Calculated properties

crystal	symmetry	theory	volume per atom [Å³/atom]	experimental value
Ni4Bi3Sb	Pmm2	r2SCAN	18.7	-
CaLu2O4	Pnma	r2SCAN+rVV10	13.0	volume 13.29 Å³/atom (diffraction)